First-principles data

r2SCAN gives Pd6Al2Si (space group P-62m, No. 189) a crystal density of 9.23 g/cm³, an energy relative to competing phases of 18 meV/atom, a crystal binding energy relative to isolated atoms of 4.81 eV/atom and a total density of states (TDOS) at E_F of 0.34 per eV per atom. r2SCAN gives EuAuIn4 (space group Cmcm, No. 63) a bulk elastic modulus of 57 GPa. HSE06 gives Li2HgO2 (space group R-3, No. 148) a theoretical band gap E_g of 3.74 eV. r2SCAN+U gives La2CuFeO6 (space group P21/c, No. 14) a theoretical E_g (direct) of 0.97 eV. HSE06 gives CaPb4Te5 (space group I4/mmm, No. 139) a theoretical band gap E_g of 1.42 eV. r2SCAN gives Na2CoS2 (space group P-4m2, No. 115) a net magnetization of 0.00 Bohr magnetons per atom. r2SCAN gives Ta3Mn5Sn2 (space group R-3m, No. 166) a crystal density of 10.99 g/cm³, an energy relative to competing phases of 60 meV/atom, a crystal binding energy relative to isolated atoms of 4.69 eV/atom and a total density of states (TDOS) at E_F of 0.46 per eV per atom. r2SCAN+U gives Li3Cr2O5 (space group P-1) a mean atomic volume of 8.4 A^3/atom. HSEsol gives MgCd2WO6 (space group C2/m, No. 12) a theoretical E_g (direct) of 3.98 eV, a crystal density of 7.83 g/cm³ and an energy relative to competing phases of 27 meV/atom. r2SCAN predicts that ReCl4 (space group Pm-3m, No. 221) has a net magnetization of 0.00 Bohr magnetons per atom. r2SCAN gives beta1-NdMg3 a shear modulus of elasticity of 30.1 GPa and a modulus of elasticity in tension of 72 GPa. HSE06 predicts that Y2Mg7S10 (space group Cm, No. 8) has a net magnetization of 0.00 Bohr magnetons per atom. r2SCAN predicts that Ba3Ti2O7 (space group C2, No. 5) has a mean atomic volume of 17.7 A^3/atom. r2SCAN gives Li3UO4 (space group I4/mmm, No. 139) a net magnetization of 0.00 Bohr magnetons per atom. PBE gives Cs4PdAu2 (space group I-42d) a ΔE_f of -0.16 eV/atom. PBE-1/2 on As 4p predicts that Zn4TlAs3 (space group P4/mmm, No. 123) (shells: As 4p) has an excess of the least direct gap over the band gap in PBE-1/2 on As 4p of 0.27 eV. r2SCAN+U gives CrAsO4 (space group P21/c, No. 14) a crystal density of 5.54 g/cm³ and an energy relative to competing phases of -62 meV/atom. In experiments on CaAs (P-62m), the volume is 26.39 Å³/atom (diffraction). HSEsol gives CaAs (space group P-62m, No. 189) a mean atomic volume of 25.8 A^3/atom. In experiments on YAlO3 (Pnma), the formation enthalpy is -1813.4 kJ/mol (perovskite, 298 K). HSE06 predicts that YAlO3 (space group Pnma) has a ΔE_f of -3.47 eV/atom. r2SCAN gives Co6Fe3Ge3O16 (space group C2, No. 5) a net magnetization of 0.79 Bohr magnetons per atom. r2SCAN+U gives Li3MnScO3F2 (space group P3m1, No. 156) a net magnetization μ₀M with unconstrained spin directions of 0.00 T and a net magnetic moment per magnetic atom with unconstrained spin directions of 0.00 μB. HSEsol gives KAgCl3 (space group P21/c, No. 14) a theoretical band gap E_g of 0.00 eV. HSEsol gives Al4AsP3 (space group I-42m) a mean atomic volume of 20.8 A^3/atom. r2SCAN gives KLuO2 (space group R-3m, No. 166) a net magnetization of 0.00 Bohr magnetons per atom. PBE gives ScFe2Rh5 (space group P4/mmm, No. 123) a theoretical band gap E_g of 0.00 eV. When CrO2 (P42/mnm) is measured, the density is 4.8 g/cm³ (powder). r2SCAN+U gives CrO2 (space group Pnma, No. 62) a crystal density of 4.47 g/cm³, an energy relative to competing phases of 76 meV/atom and a total density of states (TDOS) at E_F of 0.14 per eV per atom. r2SCAN+U gives VMoF6 (space group R-3, No. 148) a ΔE_f of -3.00 eV/atom. r2SCAN gives Th2SbN2 (space group I4/mmm, No. 139) a net magnetization of 0.00 Bohr magnetons per atom. r2SCAN+U+rVV10 predicts that Mn2F5 (space group P21, No. 4) has a theoretical band gap E_g of 1.04 eV. As measured, BaSiF6 (R-3m) has a density of 4.3 g/cm³. r2SCAN+rVV10 gives BaSiF6 (space group R-3, No. 148) a crystal density of 4.60 g/cm³ and a crystal binding energy relative to isolated atoms of 5.44 eV/atom. HSE06 gives SrTc2N4 (space group Cmm2, No. 35) a theoretical band gap E_g of 0.72 eV. PBE gives Ce2Ir6Ge (space group R-3m) a ΔE_f of -0.56 eV/atom.